Simulation summary

## paramelaconite (Cu4O3)
r2SCAN+U+rVV10 results
volume: 11.8 Å³ per atom
expt.: volume 12.09 Å³/atom (diffraction)